Computed values

TiVF6 [P-1] | r²SCAN+U | bulk modulus 18 GPa
tetragonal beryllium carbonate [I41/acd] | r2SCAN | density 2.23 g/cm³ | energy above competing phases 9 meV/atom | cohesive energy 6.04 eV/atom
tetragonal HfMoTi [P4122] | PBE | shear modulus 29 GPa | Young's modulus 80 GPa
orthorhombic Cs3InMgSn3 [Pmn21] | PBE | calculated band gap 0.43 eV
hexagonal yttrium fluorosulfide [P63mc] | r2SCAN | formation energy -3.32 eV per atom
LiMnTe2 [P312] | r2SCAN | magnetic moment 1.00 μB per atom
tetragonal RhRuSi2Sr [I-4m2] | r2SCAN | volume 18.1 Å³ per atom
cubic CoCrLa2O6 [Fm-3m] | r2SCAN | density 7.17 g/cm³ | energy above competing phases 35 meV/atom | cohesive energy 6.15 eV/atom
SBr2 [I-42d] | rev-vdW-DF2 | density 3.58 g/cm³
triclinic Mo2NaO4 [P-1] | r2SCAN | density 5.52 g/cm³ | energy above competing phases -14 meV/atom | cohesive energy 5.43 eV/atom
tetragonal O5SiTi2 [I41/amd] | r²SCAN+U | density 3.60 g/cm³ | energy above competing phases -26 meV/atom
tetragonal Bi4CoNiO8 [P4cc] | r²SCAN+U | magnetic moment 0.00 μB per atom
Cs2SrPbI6 [P4/mmm] | HSEsol | volume 50.2 Å³ per atom
cubic ordered Hf0.75Ti0.25O2 [P-43m] | the Bethe-Salpeter equation (on r²SCAN's bands) | binding energy of the lowest singlet exciton by the Bethe-Salpeter equation 0.909 eV | height of the first bright exciton above the lowest singlet 58 meV | total oscillator strength of the first bright exciton 0.56 per nm³ | best-polarised oscillator strength of the first bright exciton 0.6 per nm³ | height of the lowest singlet exciton above the lowest triplet 81.9 meV
orthorhombic GaLi3P2 [Cmce] | r²SCANh | calculated least direct gap 2.09 eV | density 2.58 g/cm³ | energy above competing phases -39 meV/atom; vs measured: band gap 2.18 eV (powder, UV-Vis reflectance); GaLi3P2 (fluorite type): density 2.48 g/cm³
orthorhombic uranium dioxide [Cmc21] | r²SCAN+U | volume 13.8 Å³ per atom; vs measured: UO2 (Fm-3m): volume 13.63 Å³/atom (diffraction)
hexagonal La3P5Ti [P63/mcm] | r2SCAN | magnetic moment 0.00 μB per atom
orthorhombic silver sulfide [Cmcm] | r2SCAN | formation energy -0.12 eV per atom; vs measured: Ag2S (P21/c): formation enthalpy -32 kJ/mol (298 K, thermochemical tables)
hexagonal AlPt2Sc [P63/mmc] | PBEsol, Reuss's bound at 300 K | Reuss bulk modulus at 300 K by PBEsol 158.7 GPa
rhombohedral Ir3Lu [R-3m] | PBE | density 17.84 g/cm³ | energy above competing phases 57 meV/atom | cohesive energy 7.09 eV/atom | states at Fermi level 1.12 per eV per atom
Pb2NiIrO6 [R3m] | PBE | magnetic moment 0.00 μB per atom
monoclinic C2CaLiN [C2/m], non-spin-polarized | r2SCAN | calculated least direct gap 2.76 eV
triclinic Na7NbSe8Si [P1] | G0W0 from r²SCAN | calculated excess of the least direct gap over the band gap by G0W0, before the exciton 0.02 eV
trigonal cadmium metatantalate [P-31m] | r2SCAN | density 8.25 g/cm³ | energy above competing phases 32 meV/atom | cohesive energy 6.50 eV/atom
monoclinic ClCuTe2 [P21/c] | PBE | density 4.78 g/cm³ | energy above competing phases -42 meV/atom | cohesive energy 2.73 eV/atom
monoclinic InMoO6Sr2 [P21/c] | r²SCAN+U | volume 13.3 Å³ per atom
CaLaNiSi2 [C2/m] | r2SCAN | volume 20.9 Å³ per atom
tetragonal Fe2I2O5Sr3 [I4/mmm] | HSE06 | calculated band gap 3.21 eV
Na3Mn4Te6 [C2/m] | r2SCAN | largest atomic moment 4.22 μB | magnetisation 0.00 T | size of the spin polarisation at Fermi level 0.0 % | lead of parallel spins over the best other order -101 meV per magnetic atom
Cr3Ir4O14 [Pnnm] | r²SCAN+U | formation energy -1.52 eV per atom
hexagonal AgBiCs2 [P63/mmc] | HSEsol | volume 41.8 Å³ per atom
PbGeF6 [R-3m] | r2SCAN | density 6.40 g/cm³ | cohesive energy 4.18 eV/atom